CuSc2Se4 (Fd-3m, #227) | r²SCAN+rVV10 | volume: 22.7 Å³ per atom
Cs3CoBr5 (I4/mcm, #140) | r²SCAN+rVV10 | volume: 37.5 Å³ per atom [experimental value: volume 37.39 Å³/atom (diffraction)]
Zn2Sn2AsP3 (P3m1, #156) | r2SCAN | volume: 23.3 Å³ per atom
O1-CoO2 (P-3m1) | r2SCAN | volume: 10.2 Å³ per atom [experimental value: CoO2 (Cm): volume 10.12 Å³/atom (diffraction)]
CuFeGe2O6 (C2/c) | r2SCAN | volume: 11.5 Å³ per atom
Cs2MgAs2 (Ibam, #72) | r²SCAN+rVV10 | volume: 41.5 Å³ per atom
Sr2Pt5O12 (P-1, #2) | r²SCAN+rVV10 | volume: 14.3 Å³ per atom
SrYbGa4H4 (P-3m1, #164) | r2SCAN | volume: 14.6 Å³ per atom
Cs2CrSe2 (Ibam, #72) | PBE | volume: 37.1 Å³ per atom
Be3PN (I2_12_12_1, #24) | r2SCAN | volume: 9.5 Å³ per atom
Er4Rh7In6 (Im-3m, #229) | PBE | volume: 19.8 Å³ per atom
MoMn2B4 (Immm, #71) | r2SCAN | volume: 8.5 Å³ per atom
ThOs2Ge2 (P4/nmm, #129) | r2SCAN | volume: 18.4 Å³ per atom
Cr2SbO6 (P4_2/mnm, #136) | PBE | volume: 10.6 Å³ per atom
Sc2Al7 (C2/m) | PBE | volume: 18.1 Å³ per atom
Rb2CuTaSe4 (Fddd, #70) | PBE | volume: 32.7 Å³ per atom [experimental value: volume 31.01 Å³/atom (diffraction)]
Li4Ni3GaGe2 (R3m, #160) | r2SCAN | volume: 12.4 Å³ per atom
Eu2CuBe3Ge4 (P-4m2, #115) | PBE | volume: 16.8 Å³ per atom
Rh2CdGe (I4/mmm) | r2SCAN | volume: 15.0 Å³ per atom
GdAuBi (F-43m, #216) | r2SCAN | volume: 27.9 Å³ per atom
Fe2SiO4F (C2/m, #12) | r²SCAN+U | volume: 12.5 Å³ per atom
NaZnBi (P4/nmm, #129) | PBE | volume: 26.9 Å³ per atom
Cd4GaSbTe4 (R3m, #160) | r²SCAN+D3 | volume: 33.3 Å³ per atom
sodium hexafluorophosphate (R-3, #148) | r²SCAN0 | volume: 12.7 Å³ per atom [experimental value: NaPF6 (Fm-3m): volume 13.79 Å³/atom (diffraction)]